Computed values

Crystal	Symmetry	experiment	Method	Remark	Result
triclinic Ba$_{3}$La$_{2}$Fe$_{3}$O$_{12}$	P1	-	r²SCAN+U	the magnetic order is undecided	maximum local magnetic moment 3.86 μ_B; J$_{s}$ 0.24 T; E(lowest non-FM order) − E(FM) -4 meV per magnetic atom
rhombohedral LaCo	R$\bar{3}$m	-	r2SCAN meta-GGA	-	maximum local magnetic moment 1.73 μ_B; J$_{s}$ 0.44 T; magnitude of the spin polarisation P at the Fermi energy 25 %; E(lowest non-FM order) − E(FM) 22.8 meV per magnetic atom
Cs4IrO4	C2/m	-	r²SCAN+rVV10	-	maximum local magnetic moment 1.16 μ_B; J$_{s}$ 0.00 T; E(lowest non-FM order) − E(FM) -6 meV per magnetic atom
AgCr2S3Cl	R-3m	-	GGA-PBE	-	maximum local magnetic moment 2.76 μ_B; J$_{s}$ 0.51 T; E(lowest non-FM order) − E(FM) 15 meV per magnetic atom
cubic Co	Fm$\bar{3}$m	saturation magnetisation = 1.759 T (γ); Co (cubic close-packed (fcc), nanocrystalline, Fm-3m): ordered moment = 1.8 μB (film, 21.6 nm, for Co, 300 K, SQUID magnetometry)	GGA-PBE	-	maximum local magnetic moment 1.72 μ_B; J$_{s}$ 1.76 T; magnitude of the spin polarisation P at the Fermi energy 75 %; E(lowest non-FM order) − E(FM) 88 meV per magnetic atom
NiPtF6	Fdd2	NiPtF6 (phase not stated): saturation moment per atom = 0.138 μB (4.2 K)	GGA-PBE	-	maximum local magnetic moment 1.65 μ_B; J$_{s}$ 0.18 T; E(lowest non-FM order) − E(FM) 0.0 meV per magnetic atom
triclinic Na$_{2}$Fe$_{2}$F$_{13}$	P$\bar{1}$	-	r2SCAN meta-GGA	-	maximum local magnetic moment 2.28 μ_B; J$_{s}$ 0.00 T; E(lowest non-FM order) − E(FM) -1 meV per magnetic atom
tetragonal Ca$_{2}$Cu$_{3}$O$_{4}$Cl$_{2}$	I4/mmm	-	r2SCAN meta-GGA	the magnetic order is undecided	maximum local magnetic moment 0.66 μ_B; J$_{s}$ 0.07 T; E(lowest non-FM order) − E(FM) -61 meV per magnetic atom